CeTiGe (P4/nmm): theory against experiment

### Lattice constant a
| source | value | notes |
|---|---|---|
| expt. | 4.128 Å | powder X-ray diffraction |
| GGA-PBEsol | 3.999 Å | calculated |

### Band gap
| source | value | notes |
|---|---|---|
| expt. | 0 eV | tetragonal, a metal, no gap |
| MS-PBEl | 0.00 eV | calculated |
| r²SCAN | 0.00 eV | calculated |
| rMS-RPBEl | 0.00 eV | calculated |
| PBEsol+SOC | 0.00 eV | calculated |
| DFT-LDA | 0.00 eV | calculated |
| GGA-PBEsol | 0.00 eV | calculated |
| GGA-PBE | 0.00 eV | calculated |

### Lattice constant c
| source | value | notes |
|---|---|---|
| expt. | 7.908 Å | powder X-ray diffraction |
| GGA-PBEsol | 7.734 Å | calculated |